Q: What does WC give for B2 RuAl (Pm-3m, #221) (at 10 GPa)?
A: The computed E_gap is 0.00 eV.
In experiments on RuAl (Pm-3m) at ambient pressure, the band gap is 0 eV (metallic, no gap).

Q: What does PBEsol give for Rb2PdC2 (P-3m1)?
A: The computed E_gap is 1.49 eV.
As measured, Rb2PdC2 (P-3m1) has an optical gap of 2.77 eV (at the absorption edge's inflection point, at an unstated temperature, by diffuse reflectance, on a powder).